ZrS2 (Pca21, #29) / MACE-MPA-0 (machine-learned potential) (remark: without LO-TO splitting) / maximum zone-center phonon frequency (no LO-TO splitting) 325 cm⁻¹ [experimental value: ZrS2 (P-3m1): highest zone-centre phonon 335 cm⁻¹ (Raman at room temperature)]
In3Al2As5 (R3m, #160) / MACE-MPA-0 (machine-learned potential) (remark: without LO-TO splitting) / maximum zone-center phonon frequency (no LO-TO splitting) 332 cm⁻¹
Ba2AgP (R-3m, #166) / PET-OMat-S+D3(BJ) (machine-learned potential) (remark: without LO-TO splitting) / maximum zone-center phonon frequency (no LO-TO splitting) 194 cm⁻¹
Ti2MoVN4 (P3m1, #156) / DFT-r2SCAN (remark: without LO-TO splitting) / maximum zone-center phonon frequency (no LO-TO splitting) 620 cm⁻¹
GeGaAsTe (P3m1) / rev-vdW-DF2 (remark: without LO-TO splitting) / maximum zone-center phonon frequency (no LO-TO splitting) 280 cm⁻¹
HfRuCoGa (F-43m, #216) / DFT-HSE06 (remark: without LO-TO splitting) / maximum zone-center phonon frequency (no LO-TO splitting) 242 cm⁻¹
V2MoCr (Fm-3m, #225), uniaxially strained by +1.5% along [110] / MACE-MPA-0 (machine-learned potential) (remark: without LO-TO splitting) / maximum zone-center phonon frequency (no LO-TO splitting) 263 cm⁻¹
RbVCl3 (P63/mmc, #194), with the lattice vectors of CsVCl3 / DFT-HSE06 (remark: without LO-TO splitting) / maximum zone-center phonon frequency (no LO-TO splitting) 317 cm⁻¹